Computed values

Formula & Space group & Case & Method & Result & experimental value \\
\hline
trigonal ordered Ga$_{0.25}$Al$_{0.75}$N & P3m1, No. 156 & - & HSE06 hybrid DFT & theoretical bandgap energy 4.70 eV & Ga0.25Al0.75N (alloy, wurtzite, P63mc): band gap 5.25 eV (film, 300 K, deep-UV photoluminescence) \\
orthorhombic La$_2$SnS$_5$ & Pbam, No. 55 & - & G0W0@r²SCAN & minimum direct gap from r²SCAN-based G₀W₀ 0.86 eV; difference between the direct and fundamental band gaps (G0W0 from r2SCAN) 0.15 eV & - \\
Tl4BaSI4 & I4/m & - & r2SCAN meta-GGA & volumetric mass density 5.96 g cm⁻³; formation energy ΔE$_{cp}$ relative to the most competing phases 45 meV atom⁻¹; crystal binding energy relative to isolated atoms 2.88 eV per atom & - \\
cubic EuCoO$_3$ & Pm$\bar{3}$m, No. 221 & - & DFT (PBE) & formation energy per atom -1.89 eV per atom & - \\
rhombohedral PbHfO$_3$ & R$\bar{3}$, No. 148 & - & DFT (PBE) & formation energy per atom -2.49 eV per atom & - \\
orthorhombic Ru$_2$As & Pnma, No. 62 & compare: mixture & DFT (PBEsol) & V$_{PBEsol}$ 13.68 Å³ per atom; PBEsol formation enthalpy ΔH$_f$ at 0 K -0.092 eV per atom & - \\
TlHg3O2F3 & Pc & - & r²SCAN+rVV10 & volumetric mass density 10.19 g cm⁻³; crystal binding energy relative to isolated atoms 2.60 eV per atom & - \\
frohbergite (FeTe$_2$) & - & - & r2SCAN meta-GGA & current spin polarization P (maximized over direction) 0.0 %; maximal altermagnetic spin-splitting energy 0.00 eV; avg. altermagnetic splitting ΔE$_{avg}$ 0.000 eV & - \\
rhombohedral Ca$_2$Be$_7$N$_6$ & R3, No. 146 & - & r2SCAN meta-GGA & formation energy per atom -1.15 eV per atom & - \\
triclinic Li$_4$Ga$_3$H$_{12}$(BH$_4$) & P1, No. 1 & - & r2SCAN meta-GGA & net magnetic moment μ 0.00 μB/atom & - \\
EuRhO3 & Pnma & - & r2SCAN meta-GGA & net magnetic moment μ 1.20 μB/atom & - \\
tetragonal LaFeCoB$_2$ & I$\bar{4}$m2, No. 119 & - & r2SCAN meta-GGA & average volume per atom 13.4 Å³ per atom & - \\
rhombohedral ordered LaSb$_{0.5}$As$_{0.5}$ & R$\bar{3}$m, No. 166 & compare: mixture & LDA against the same mixture & ΔE$_{LDA}$ vs. competing-phase mixture 13 meV atom⁻¹ & - \\
B2 ScRh & Pm-3m & - & r2SCAN meta-GGA & net magnetic moment μ 0.00 μB/atom & - \\
Na6Sb7S13 & R-3 & - & r²SCAN+rVV10 & net magnetic moment μ 0.00 μB/atom & - \\
orthorhombic La$_4$Y$_2$OsCd$_2$ & Immm, No. 71 & - & r2SCAN meta-GGA & average volume per atom 30.7 Å³ per atom & - \\
monoclinic Gd$_2$OS$_2$ & P2$_1$/c, No. 14 & - & r²SCAN+rVV10 & compression modulus 96 GPa & - \\
orthorhombic TaMnBe & Amm2, No. 38 & double counting: fixed, kelvin: 600 & PBEsol+DMFT at 600 K with a fixed double counting, paramagnetic & E$_g$ (DMFT, paramagnetic) 0.0 eV; effective mass enhancement from dynamical mean-field theory 1.4; γ per formula unit (DMFT) 8.1 mJ/(mol K²); max. long-lived local moment m$_z$ (DMFT, PM phase) 0.6 μB; largest unscreened (instantaneous) local moment along one axis within DMFT 2.14 μB & - \\
rhombohedral LiTlO & R$\bar{3}$m, No. 166 & - & r²SCAN+rVV10 & formation energy per atom -1.32 eV per atom & - \\
TmAgSn & P-62m & - & r2SCAN meta-GGA & volumetric mass density 9.60 g cm⁻³; formation energy ΔE$_{cp}$ relative to the most competing phases 20 meV atom⁻¹; Fermi-level density of states 0.13 per eV per atom & - \\
Li6OF4 & C2/m & - & r2SCAN meta-GGA & average volume per atom 8.6 Å³ per atom & - \\
orthorhombic Ra$_3$BaSi$_2$O$_4$ & Pmn2$_1$, No. 31 & - & r2SCAN meta-GGA & volumetric mass density 6.44 g cm⁻³; crystal binding energy relative to isolated atoms 5.01 eV per atom & - \\
orthorhombic LuSc$_2$Ni$_3$Pb$_3$ & Amm2, No. 38 & - & r2SCAN meta-GGA & net magnetic moment μ 0.00 μB/atom & - \\
trigonal CaCd$_2$P$_2$ & P$\bar{3}$m1, No. 164 & - & DFT (PBEsol) & volumetric mass density 5.02 g cm⁻³ & density 4.87 g/cm³ (CaAl2Si2 type, X-ray density, X-ray diffraction) \\